Compound	Symmetry	System	Theory	Remark	Result	observed
(101)-oriented Y₄Sc₃ surface	I4/mmm, no. 139	d_slab = 10.2 Å	HSE06	-	work function Φ 3.2 eV	-
(110)-oriented MgPd₂Cu surface	Fm3̄m, no. 225	d_slab = 4.3 Å	LDA	-	computed VBM–CBM gap 0.0 eV	-
(110)-oriented BaSn₂Te₃ surface	Pmc2₁, no. 26	d_slab = 8.2 Å	r2SCAN+SOC	doubtful: it includes the strain energy of another functional's geometry	surface energy 0.3 J/m2	-
Sc₄Mn₄Pb₃Si	I4mm, no. 107	-	r2SCAN+rVV10	-	volume 20 Å^3/atom	-
Zn2Cr3O8	C2/m	(100) surface, 9.5 Å film	PBEsol+SOC	-	E_vac − E_VBM 5.3 eV	-
6H-Ba₃SrTa₂O₉	-	V_Ta⁰ defect, 30-atom simulation cell	PBEsol	doubtful: the cell, or its vacuum, may be too small for this result	computed maximum bandgap in the neighbourhood of the Fermi energy 2.687 eV; computed gap between the highest occupied and lowest unoccupied levels 0.101 eV	-
Ca₄AuAg₂In	R3̄m, no. 166	-	HSE03	-	N(E) within ~0.4 eV of EF 0.504 states/eV per atom	-
A15 V₃Co	-	Ru_V defect, 1 out of 24	r2SCAN	-	unit cell dimension a 4.618 Å; mean dopant–neighbour distance over the 14 closest atoms 2.692 Å; relative change in volume per atom 0.137 %	-
Na₇Ag₅Sb₄O₁₆	P2, no. 3	-	SevenNet-0 (machine-learned potential)	-	ΔEf -1.3 eV/atom	-
BaMgSiS₄	P2₁/m, no. 11	Sᵢ⁰ defect, vs. pure elements, 28 atoms/cell	GAM	-	energy of formation 0.3 eV	-
Li₉BiSb₂	Immm, no. 71	-	HSE06	-	volume 18 Å^3/atom	-
LuScMnFe₃C₄	C2, no. 5	-	r2SCAN	-	avg. distance from Mn to its 4 NNs 1.908 Å; avg. distance from Fe to its 4 NNs 1.914 Å	-
Na₂BaSiSe₄	I4̄2m, no. 121	Se_Na⁰ defect, vs. pure elements, 32 atoms/cell	PET-OMat-S (machine-learned potential)	-	energy of formation 3.1 eV	-
ZrMoN	P4/nmm, no. 129	-	PET-OMat-S (machine-learned potential)	-	volume 14 Å^3/atom	-
CdZn5SeTe5	P3m1	I substituting for Se, 1 in 4	PET-OMat-S (machine-learned potential)	-	energy of substitution 0.8 eV	-
Ti₃Rh₄Au	R3̄m, no. 166	V_Rh⁰ defect (14-fold site), vs. pure elements, 32 atoms/cell	PBEsol	-	energy of formation 2.1 eV	-
Ca₃Ta₃WN₇Cl	Cm, no. 8	dopants on nearby sites	r2SCAN	doubtful: the cells may differ in a second way, such as a distortion that only some of them made, so their differences needn't come from the stated change	defect pairing energy (negative when pairing is favourable) -3.792 eV	-
Ca2AuO2Br	R-3m	-	LDA	-	orientationally averaged electronic relative permittivity εr,∞ 4.359; zero-frequency electronic refractive index (directional average) 2.088; Δn (ne − no) -0.039	-
(112̄0)-oriented In₅NP₂Sb₂ surface	R3m, no. 160	d_slab = 6.3 Å	HSE06	doubtful: it includes the strain energy of another functional's geometry	surface energy 0.4 J/m2	-
TiSn2Pt2Se10	C2/m	-	HISS	-	computed VBM–CBM gap 0.6 eV	-
(110)-oriented Ru₂RhNi₂Al₅ surface	P4mm, no. 99	d_slab = 6.3 Å	PBEsol	-	N(E) within ~0.2 eV of EF 0.584 states/eV per atom	-
Nb₂MnIr₃	P2/m, no. 10	-	HISS	-	computed VBM–CBM gap 0.0 eV	-
Li2O	Pnma	(001) surface, 11.7 Å film	PBEsol	-	computed VBM–CBM gap 2.7 eV	bulk Li2O (Fm-3m): optical gap 6.6 eV (optical absorption)
CsIBr	Cm	-	AM05	-	ΔE_mix vs. C2/m CsBr₂ and C2/m CsI₂ -4.874 meV/atom	-
(100)-oriented TaNb₆ surface	I4/mmm, no. 139	d_slab = 4.9 Å	HISS	-	computed VBM–CBM gap 0.0 eV	-
ordered AlAs₀.₂₅P₀.₇₅	Pm3̄m, no. 221	-	rSCAN	-	ΔE_mix vs. Fm3̄m AlAs and Fm3̄m AlP 14.39 meV/atom	-
(010)-oriented Rb₂P₂MnS₆ surface	P2₁/c, no. 14	d_slab = 18.3 Å	HSE06	-	computed VBM–CBM gap 3.3 eV	-
(101̄0)-oriented Cd₅ZnTe₆ surface	P31m, no. 157	d_slab = 20.4 Å	LDA	-	computed VBM–CBM gap 1.1 eV	-
MnRhCl6	C2	sheet, 1 layer	rev-vdW-DF2	-	net spin moment 0.5 μB/atom	-
ScPtGe	Pnma	(001) surface, 7.4 Å film	r2SCAN	-	surface energy 1.7 J/m2	-
(010)-oriented K₂PdS₂ surface	Cmc2₁, no. 36	d_slab = 22.9 Å	LDA	doubtful: it includes the strain energy of another functional's geometry	surface energy 0.6 J/m2	-
SrCa₂WN₄	Pmn2₁, no. 31	V_N⁰ defect (site 1 of 3), vs. pure elements, 32 atoms/cell	PBEsol	-	energy of formation 3.6 eV	-